According to GGA-PBEsol, the SnSiO4 (100) surface (Pmn21, orthorhombic) (8.9 Å film) has a VBM depth below vacuum of 6.41 eV.
According to LDA, the (11-20) surface of AlYO3 (P3m1) (6.6 Å film) has a VBM depth below vacuum of 5.02 eV.
At the HSE06 level, an atomically thin sheet of InGaSe3 (R3m, rhombohedral) (1 layer) (remark: doubtful) shows a VBM depth below vacuum of 6.69 eV.
At the LDA level, the BaCuTeF (100) surface (P4/nmm, tetragonal) (4.3 Å film) shows a VBM depth below vacuum of 3.68 eV.
At the GGA-PBEsol level, the InSc2N3 (010) surface (Immm, orthorhombic) (9.1 Å film) shows a VBM depth below vacuum of 4.12 eV.
According to GGA-PBE, the NaCl-type MgSe (110) surface (7.8 Å film) has a VBM depth below vacuum of 5.14 eV.
At the GGA-PBEsol level, the Sc2GaN3 (010) surface (Immm, orthorhombic) (4.5 Å film) shows a VBM depth below vacuum of 4.00 eV.
At the LDA level, an atomically thin sheet of Bi2Sb2SeTe5 (C2/m, monoclinic) (1 layer) shows a VBM depth below vacuum of 5.40 eV.
At the GGA-PBEsol level, the In2GaAs2Sb (100) surface (Imm2, orthorhombic) (8.8 Å film) shows a VBM depth below vacuum of 4.87 eV.
According to PBE+D3(BJ), a sheet of MoSeTe (P-3m1) (3 layers) (remark: doubtful) has a VBM depth below vacuum of 4.83 eV.
At the HSEsol level, an atomically thin sheet of ZrSeS (remark: doubtful) shows a VBM depth below vacuum of 6.25 eV.
According to LDA, an atomically thin sheet of AsP has a VBM depth below vacuum of 4.52 eV.
According to r²SCAN, the KCaCO3F (11-20) surface (P-6m2, hexagonal) (10.3 Å film) has a VBM depth below vacuum of 6.00 eV.
According to GGA-PBE, the (110) surface of ScAlN2 (P4/mmm) (4.3 Å film) has a VBM depth below vacuum of 3.53 eV.
At the GGA-PBEsol level, the anti-CdCl2-type Cs2O (11-20) surface (R-3m, rhombohedral) (6.2 Å film) shows a VBM depth below vacuum of 2.41 eV.
At the GGA-PBE level, an atomically thin sheet of W3Te2Se4 shows a VBM depth below vacuum of 4.88 eV.
According to HSE06@PBE, the NaInS2 (11-20) surface (R-3m, rhombohedral) (3.8 Å film) has a VBM depth below vacuum of 6.50 eV.
As measured, WS2 (R3m) has an ionisation energy of 5.74 eV (film, 1 layer). According to GGA-PBE, an atomically thin sheet of WS2 (P63/mmc, hexagonal) (4 layers) has a VBM depth below vacuum of 4.96 eV.
At the GGA-PBE level, the diamond cubic Si (110) surface (9.6 Å film, hydrogen-capped) shows a VBM depth below vacuum of 4.72 eV.
According to PBE+D3(BJ), an atomically thin sheet of Y2Se3 (R-3m, rhombohedral) (1 layer) has a VBM depth below vacuum of 6.67 eV.
According to r²SCAN+rVV10, an atomically thin sheet of PbSnO2 (P21/m, monoclinic) (1 layer) has a VBM depth below vacuum of 4.90 eV.
At the revPBE+D3(BJ) level, the MgZnO2 (010) surface (Pmmn, orthorhombic) (8.5 Å film) shows a VBM depth below vacuum of 5.06 eV.
At the r²SCAN+rVV10 level, S substituting for Se in a sheet of HfZr2Se6 (1 in 24) shows a VBM depth below vacuum of 5.85 eV.
According to rSCAN, the scheelite-type BaWO4 (001) surface (I41/a, tetragonal) (6.5 Å film) has a VBM depth below vacuum of 7.23 eV.